Formula, Space group, Case, Theory, Remark, Result, experimental value
silicon(IV) oxide, -, "(0001) film, roughly 7 Å in thickness, outermost O sites occupied by S", PBE+D3(BJ), -, CBM depth below vacuum 4.21 eV, -
MoSSe, #186, "sheet, thickness of 3 layers", PBE+D3(BJ), -, theoretical band gap E_g 0.23 eV, "MoSSe (P3m1): optical gap 1.68 eV (film, 1 layer, photoluminescence)"
TiSn3S4Te3Se, #8, -, DFT-r2SCAN, -, mass per unit volume 5.074 g/cc; nearest-neighbor distance averaged over all atoms 2.623 Å; lattice parameter along the a axis 12.94 Å; b-axis lattice constant 8.305 Å; lattice parameter c 7.322 Å; conventional unit cell angle β 124.2 degrees, -
In3AlGaAsSb4, #8, -, DFT (LDA), -, volume per atom 30.0 A^3/atom, -
Cu2O, Pn-3m, "neutral O vacancy, 24-atom cell, O-rich", r2SCAN+D3(BJ), -, defect formation enthalpy ΔH_f 2.43 eV, -
ordered In0.5Ga0.5Te, -, "Pb_{Ga} defect in a sheet, sublattice concentration 1/9", PBE+D3(BJ), doubtful, net spin magnetic moment per cell 0.489 Bohr magnetons; largest atomic spin magnetic moment 0.036 Bohr magnetons, -
SnSSe, #156, "sheet, 1-layer", rev-vdW-DF2, doubtful, valence band maximum below the vacuum level 6.45 eV, -
wurtzite lithium iodide, -, "neutral V_{I} defect, biaxial ε_∥ = -1.2% on (0001), 36 atoms/cell", DFT-PBE, -, net spin magnetic moment per cell 1 Bohr magnetons; largest atomic spin magnetic moment 0.018 Bohr magnetons, -
LiC, Immm, "Mg substituting for Li, under -1% of biaxial strain in the (001) plane, 1 in 32", SevenNet-0 (machine-learned potential), -, substitutional energy -0.50 eV, -
C14 TaCr2(10-10) surface, -, 12.6 Å thick layer, DFT-PBEsol, doubtful, surface energy per unit area 3.53 J/m², -
MnFe2Ni3, #10, -, WC, -, theoretical band gap E_g 0.00 eV, -
Na4H3F, P4/mmm, "(110) surface, 7.1 Å film", HSE06@PBE, -, CBM depth below vacuum 0.72 eV, -
Ti7CN6, #166, "O_{N} defect (site 2 of 3), 16.7% O doping", DFT-PBEsol, -, D(E) averaged from about 0.4 eV below to about 0.4 eV above E_F 0.411 states/eV per atom, -
ordered Ga0.2Al0.8As(100) surface, #44, 4.1 Å thick layer, DFT-PBEsol, doubtful: it includes the strain energy of another functional's geometry, surface energy per unit area 0.65 J/m², -
TiTaSi4(001) surface, #13, 8.3 Å thick layer, DFT-PBEsol, -, vacuum work function 4.29 eV, -
Hf2Zr4CN5, #156, -, DFT-PBEsol, -, D(E) averaged from about 0.4 eV below to about 0.4 eV above E_F 0.280 states/eV per atom, -